Simulation summary

- MnP-type nickel monosilicide: DFT (PBEsol) volumetric mass density 6.098 g/cm^3, ⟨d_NN⟩ 2.265 Å, unit-cell parameter a 5.130 Å, b-axis length 3.329 Å, c-axis lattice parameter 5.534 Å, average of the 6 shortest interatomic distances from the Ni site 2.332 Å [measured: density = 5.86 g/cm³ (B31 (MnP type)), a = 5.173, b = 3.338, c = 5.605 Å (diffraction, on the paper's own axes)]
- AgCoCu2 (R-3m, rhombohedral): PET-OMat-S (machine-learned potential) formation energy from the elements 0.20 eV/atom
- antimony telluride (R-3m, rhombohedral), under biaxial strain of +2% in the (0001) plane: r2SCAN+D4 V/N 33.5 Å^3/atom [measured: unstrained Sb2Te3 (R-3m): volume = 31.24 Å³/atom (diffraction)]
- B1 lithium bromide: r2SCAN meta-GGA bulk modulus B_0 28 GPa [measured: bulk modulus = 23.52 GPa (NaCl structure, ultrasonic)]